Simulation summary

| Formula | Space group | Case | Theory | Remark | Result | observed |
|---|---|---|---|---|---|---|
| rhombohedral Lu3ScGa2Al2O12 | R3 | - | DFT (PBEsol) | doubtful: it includes the strain energy of another functional's geometry | ΔH_mix relative to Lu2GaAlO6 (R3) and Sc2GaAlO6 (R3) 2.781 meV per atom | - |
| tetragonal Hf2GeSiO8 | I-4 | neutral antisite silicon on the hafnium sublattice (site 1 of 2), supercell of 24 atoms | HSE06@PBE | - | theoretical largest energy gap near the Fermi level 4.426 eV; theoretical E_LUMO − E_HOMO 4.426 eV | - |
| alpha-SnO | P4/nmm | sheet, 2 layers | DFT (LDA) | - | IP 4.80 eV | SnO (P4/nmm): ionisation energy 4.65 eV (film, p-type, measured in air, photoelectron spectroscopy in air) |
| triclinic Al5InWO12 | P1 | - | DFT (PBEsol) | doubtful: it includes the strain energy of another functional's geometry | ΔH_f -2.64 eV atom⁻¹ | - |
| wurtzite GaP (11-20) surface | - | 3.8 Å thick film | rSCAN | - | theoretical minimum direct energy gap 2.303 eV | GaP (P63mc): band gap 2.19 eV (nanostructure, film, 10 K, photoluminescence excitation) |
| monoclinic W9Ge6Si11Sb | Cm | - | rev-vdW-DF2 | - | electronic density of states near the Fermi level (within about 0.4 eV) 0.218 states/eV per atom | - |
| Bi3SbSe2Te4 | Cm | Si substituting for Bi (site 3 of 3), 1 in 9 | DFT (LDA) | doubtful | total spin moment per cell 0.322 μ_B; largest local spin magnetic moment μ_spin 0.067 μ_B | - |
| CeSn3 | - | (111) film, thickness t ≈ 8 Å | DFT (PBE) | - | a 6.674 Å; average nearest-neighbor distance ⟨d_NN⟩ 3.277 Å; thickness between the outermost atoms 5.618 Å | - |
| Al5InTe3Se3 | - | sheet | LAK | doubtful: it includes the strain energy of another functional's geometry | ΔH_f -0.55 eV atom⁻¹ | - |
| cubic Mg3P2 (1 1 1) surface | Pn-3m | 3.5 Å thick film | HSE06@PBE | - | E_vac − E_CBM 2.69 eV | - |
| SnSi2Ge3 | P3m1 | (11-20) surface, 8.2 Å film, hydrogen-capped | DFT (PBE) | - | E_vac − E_CBM 3.50 eV | - |
| monoclinic ordered Hf0.5Ti0.5O2 (1 0 0) surface | C2/m | 6.1 Å thick film | MACE-MPA-0 (machine-learned potential) | - | surface energy per unit area 1.46 J m⁻² | - |